{"formula": "rhombohedral PbGe2Si2", "sg": "R3m, #160", "case": "under 1 GPa", "xc": "rev-vdW-DF2", "volume per atom [Å³/atom]": 26}
{"formula": "orthorhombic HfGe2NbO8", "sg": "Pmm2, #25", "xc": "PBE+D3(BJ)", "volume per atom [Å³/atom]": 11}
{"formula": "Ti3ReSe8", "sg": "P-6m2", "case": "at 0.5 GPa", "xc": "rev-vdW-DF2", "volume per atom [Å³/atom]": 21}
{"formula": "rhombohedral Zn4Pd3Ag", "sg": "R-3m, #166", "case": "under 6 GPa", "xc": "PET-OMat-S (machine-learned potential)", "volume per atom [Å³/atom]": 15}
{"formula": "tetragonal ZrCo2Si6", "sg": "I4/mmm, #139", "xc": "SevenNet-0 (machine-learned potential)", "ΔEf [eV atom⁻¹]": -0.4}
{"formula": "tetragonal strontium magnesium tungstate", "case": "under biaxial strain of -2% in the (001) plane", "xc": "revPBE+SOC", "volume per atom [Å³/atom]": 13}
{"formula": "epsilon-FeSi", "sg": "P213", "case": "+0.8% uniaxial strain along [111]", "expt.": "unstrained FeSi (cubic FeSi (B20), P213): smallest direct gap = 0.07 eV (single crystal, 7 K, spectroscopic ellipsometry)", "xc": "GW (G0W0@PBEsol)", "remark": "doubtful: the gap is so narrow that the bands may be crossed or inverted", "theoretical direct band gap [eV]": 0.140}
{"formula": "Ga4AlAs5", "sg": "Imm2", "case": "+1.5% uniaxial strain along [010]", "expt.": "Al0.2Ga0.8As (alloy, F-43m): band gap = 1.7 eV (film, host layers of quantum well solar cell)", "xc": "PBE0@PBE", "theoretical direct band gap [eV]": 1.962}